Task: estimate the PBEsol result for Suzuki-type Na6MnCl8.
Answer: lattice constant a 11.15 Å, density 2.285 g/cm³, mean distance to the nearest neighbour 2.665 Å and mean distance from Na to its 6 nearest neighbours 2.795 Å
In the lab, it shows a = 11.227 Å (diffraction).